Calculated properties

wurtzite AlAs / DFT-PBE / calculated density 3.593 g/cm3 / mean nearest-neighbour distance 2.480 Å / length of lattice vector a 4.045 Å / lattice parameter c 6.646 Å / average nearest-neighbor distance at the 4-coordinate As site 2.482 Å [experimental value: AlAs (zincblende, F-43m): density = 3.76 g/cm³ (calculated from lattice parameter)]
orthorhombic Hf2VRu3As3 (space group Ima2) / DFT-PBE / net magnetization 0.16 Bohr magnetons per atom
hexagonal ordered Na0.75Li0.25S (space group P-6m2), uniaxial strain ε = -2% along [0001] / HSE06@PBE / theoretical E_g 2.32 eV
rhombohedral GaAlO3 (space group R3c), 10 GPa / WC / directional harmonic mean hole mass ⟨1/m_h*⟩⁻¹ 1.491 m₀
cubic LiAg2Sb (space group Fm-3m) / r²SCAN+D3(BJ) / density of electronic states g(E) within roughly 0.2 eV on either side of the Fermi level 0.090 states/eV per atom
Ba2SrTi3O9 (space group P-3m1), -2% uniaxial strain along [11-20] / vdW-DF2 / directional harmonic mean hole mass ⟨1/m_h*⟩⁻¹ 1.226 m₀
orthorhombic CoAuGe2 (space group Pmn21) / DFT-PBEsol / density of electronic states g(E) within roughly 0.2 eV on either side of the Fermi level 0.432 states/eV per atom
cubic AlN (space group F-43m), under biaxial strain of +1.6% in the (110) plane / PBE+D3 / strain energy 7.486 meV atom⁻¹ / mean in-plane stress σ_∥ (positive = tensile) 7.025 GPa
rhombohedral Zn3InScO6 (space group R3m) / DFT-PBEsol / directional harmonic mean hole mass ⟨1/m_h*⟩⁻¹ 1.377 m₀
monoclinic HfWN (space group Cm), at the lattice parameters of TiWN / SCAN / density of electronic states g(E) within roughly 0.2 eV on either side of the Fermi level 0.262 states/eV per atom
monoclinic In3Ga3As5Sb (space group Cm) / DFT-PBE / length of lattice vector a 14.13 Å / b-axis length 4.267 Å / lattice parameter c 12.13 Å / calculated density 5.265 g/cm3 / mean nearest-neighbour distance 2.574 Å / β (conventional cell) 115.1 °
tetragonal SrCd2Ag (space group P4/mmm) / PBE+D4 (remark: doubtful: it includes the strain energy of another functional's geometry) / E_f -0.11 eV atom⁻¹
tetragonal PrMnO2S (space group P4/mmm) / PET-OMat-S (machine-learned potential) / volume 15.1 Å³/atom
tetragonal Tb5Pr4Fe4Hg5 (space group P4/mmm) / DFT-PBE / length of lattice vector a 10.86 Å / lattice parameter c 3.767 Å
BaCuAlH6 (space group F-43m) / DFT-PBE / density of electronic states g(E) within roughly 0.2 eV on either side of the Fermi level 0.076 states/eV per atom
wurtzite AlP (space group P63mc) / DFT-PBEsol / static dielectric constant κ 10.7 [experimental value: AlP (F-43m): static permittivity = 9.8 (compilation)]